| Formula | Symmetry | System | Theory | Result | lab value |
|---|---|---|---|---|---|
| monoclinic BrHORb2 | P2_1/m | uniaxial strain ε = +0.5% along [001] | rMS-RPBEl | calculated E_gap 3.95 eV | - |
| Ti2S | P63/mmc | - | PET-OMAD-S (machine-learned potential) | atomic volume 15.5 A^3/atom | Ti2S (Pnnm): volume = 14.72 Å³/atom (diffraction) |
| A15 IrTi3 | - | - | rMS-RPBEl | formation energy -0.58 eV atom⁻¹ | - |
| V3Cu | Cmmm | at 20 GPa | PET-OMat-S (machine-learned potential) | lowest optical phonon frequency at Γ (imaginary shown as negative) 104.1 cm-1 | - |
| orthorhombic AsBe2PRa | Cmcm | - | HSE06 hybrid DFT | ρ 5.942 g/cm^3; ⟨dNN⟩ 2.489 Å; lattice parameter along the a axis 5.437 Å; unit cell dimension b 13.24 Å; c lattice constant 5.433 Å; mean interatomic distance between phosphorus and its 4 nearest neighbouring atoms 2.240 Å | - |
| orthorhombic Ge2HgSn2Te5 | Imm2 | - | DFT-LDA | atomic volume 27.6 A^3/atom | - |
| orthorhombic Si3Ti2V | Amm2 | pressure: 4 GPa | HSE06 hybrid DFT | electronic DOS in a window of about ±0.2 eV centered on the Fermi energy 0.314 states/eV per atom | - |
| Tl3Cd2Cl7 | I4/mmm | - | optB88-vdW | formation energy -1.26 eV atom⁻¹ | - |